Calculated properties

- CuAu-ordered CuInS2: HSE conduction-band effective mass 0.15 m0 [observed: CuInS2 (I-42d): electron mass 0.16 m_e]